formula & space group & system & lab value & method & mean atomic volume [Å3/atom] \\
\hline
Co$_{2}$AgPd & P$\bar{6}$m2 & - & - & EAM (force field) & 13.7 \\
AlTaSe4 & I41md & - & - & DFT (r2SCAN) & 23.3 \\
Sr2HfZrO6 & P21/c & +2.4% biaxial strain in the (001) plane & - & DFT (r2SCAN) & 14.2 \\
B2 AuMg & Pm$\bar{3}$m & - & volume 17.48 Å³/atom (diffraction) & MS2 & 17.3 \\
ordered Hf$_{0.6}$Zr$_{0.4}$N & R$\bar{3}$m & ε_[1$\bar{1}$00] = -2%, uniaxial & - & DFT (r2SCAN) & 11.6 \\
PbZnO2 & P4/nmm & - & - & rev-vdW-DF2 & 18.1 \\
ordered Sn$_{0.5}$Si$_{0.5}$O$_{2}$ & Pmma & 1.5 GPa & - & DFT (PBE) & 22.3 \\
SnTi$_{3}$Se$_{8}$ & P$\bar{4}$ & - & - & PET-MAD-S 1.6 (machine-learned potential) & 30.1 \\
anti-CdCl2-type Cs$_{2}$O & - & (0001) biaxial strain, ε = -1% & unstrained Cs2O (R-3m): volume 33.10 Å³/atom (diffraction) & AM05 & 35.2 \\
Cu3Au-type Ni$_{3}$Mn & - & (111) biaxial strain, ε = +0.5% & unstrained Ni3Mn (Pm-3m): volume 11.60 Å³/atom (diffraction) & DFT (PBEsol) & 10.8 \\
L1₀-ordered AuAg & - & (100) biaxial strain, ε = +1% & - & EAM (force field) & 16.9 \\
V5CN4 & R-3m & +2% biaxial strain in the (11-20) plane & - & GFN1-xTB (tight binding) & 8.6 \\
ordered AlP$_{0.5}$As$_{0.5}$ & R3m & 2 GPa & - & DFT (PBEsol) & 21.1 \\
InP & - & (001) biaxial strain, ε = -1.2% & unstrained InP (F-43m): volume 25.41 Å³/atom (diffraction) & DFT (PBEsol) & 25.1 \\
B$_{2}$NP & P$\bar{6}$m2 & - & - & MACE-MPA-0+D3(BJ) (machine-learned potential) & 11.6 \\
AlB2-type TaB$_{2}$ & - & (0001) biaxial strain, ε = +1.5% & unstrained TaB2 (P6/mmm): volume 8.93 Å³/atom (diffraction) & LAK & 9.5 \\